When tetragonal Mo4PtNi3 (space group P4/mmm, no. 123) is calculated with PBEsol, the volume per atom is 13 A^3/atom. When VFe10Pd12C6 (space group F-43m) is calculated with PBE, the volume per atom is 12 A^3/atom. When monoclinic ordered Ge0.4Si0.6 (space group C2/m, no. 12) (-1% (001) biaxial strain) is calculated with PBEsol, the volume per atom is 21 A^3/atom. We ran PET-OMat-S (machine-learned potential) on cubic ordered Sn0.5Si0.5O2 (space group F-43m, no. 216) (at 5 GPa) and found that its volume per atom is 22 A^3/atom. We ran PBE on tetragonal V5CrRu10B4 (space group P4/m, no. 83) and found that its volume per atom is 12 A^3/atom. When TaNb2N3 (space group Cm) (-2.4% biaxial strain in the (001) plane) is calculated with r²SCAN, the volume per atom is 10 A^3/atom. We ran revPBE on trigonal LuCuNCl (space group P3m1, no. 156) and found that its volume per atom is 18 A^3/atom. When tetragonal CrTiCN (space group P4/mmm, no. 123) (-2% strain applied along the [100] axis) is calculated with LDA (remark: not the ground state), the volume per atom is 9 A^3/atom. When monoclinic ordered Cd0.8Hg0.2S (space group Cm, no. 8) is calculated with vdW-DF-C09, the volume per atom is 25 A^3/atom. When tetragonal W6RuPt (space group P4/mmm, no. 123) is calculated with MACE-MPA-0 (machine-learned potential), the volume per atom is 16 A^3/atom. When tetragonal Ge2SiC (space group P-4m2, no. 115) (+2% (001) biaxial strain) is calculated with PBEsol, the volume per atom is 17 A^3/atom. When tetragonal ordered Ge0.5Sn0.5S0.5Te0.5 (space group P4/mmm, no. 123) (at 2 GPa) is calculated with r²SCAN, the volume per atom is 25 A^3/atom. When hexagonal LaAl3C3 (space group P63/mmc, no. 194) is calculated with PBEsol, the volume per atom is 13 A^3/atom. When hexagonal Ag3Sb (space group P63/mmc, no. 194) is calculated with LDA, the volume per atom is 20 A^3/atom. When Ag3Sb (Pmm2) is measured, the volume is 18.93 Å³/atom (diffraction). When cubic NbRu2Pt (space group Fm-3m, no. 225) is calculated with r²SCAN, the volume per atom is 15 A^3/atom. We ran PET-OMAD-S (machine-learned potential) on cubic HfAs (space group Fm-3m, no. 225) and found that its volume per atom is 19 A^3/atom. When Nb2W3C2N3 (space group P-6m2) is calculated with MACE-MPA-0 (machine-learned potential), the volume per atom is 10 A^3/atom. We ran PBE+D3(BJ) on rhombohedral AsSbSe2Te (space group R3m, no. 160) and found that its volume per atom is 26 A^3/atom. When Hf2CN (space group P4/mmm) (-1.6% biaxial strain in the (001) plane) is calculated with PBEsol, the volume per atom is 11 A^3/atom. When hexagonal Lu2Co12Ge7 (space group P-6, no. 174) is calculated with PBE, the volume per atom is 13 A^3/atom. We ran PBEsol on hexagonal Ni6TaGeSi (space group P-6, no. 174) and found that its volume per atom is 12 A^3/atom. When rhombohedral ordered Cd0.8Hg0.2Te (space group R3m, no. 160) (+0.8% (0001) biaxial strain) is calculated with Stillinger-Weber (force field), the volume per atom is 34 A^3/atom. We ran PBE+U on orthorhombic Eu2Mn2Zn3Sb (space group Cmcm, no. 63) and found that its volume per atom is 22 A^3/atom. We ran PBE on tetragonal TaRuCu2 (space group P4/mmm, no. 123) and found that its volume per atom is 14 A^3/atom.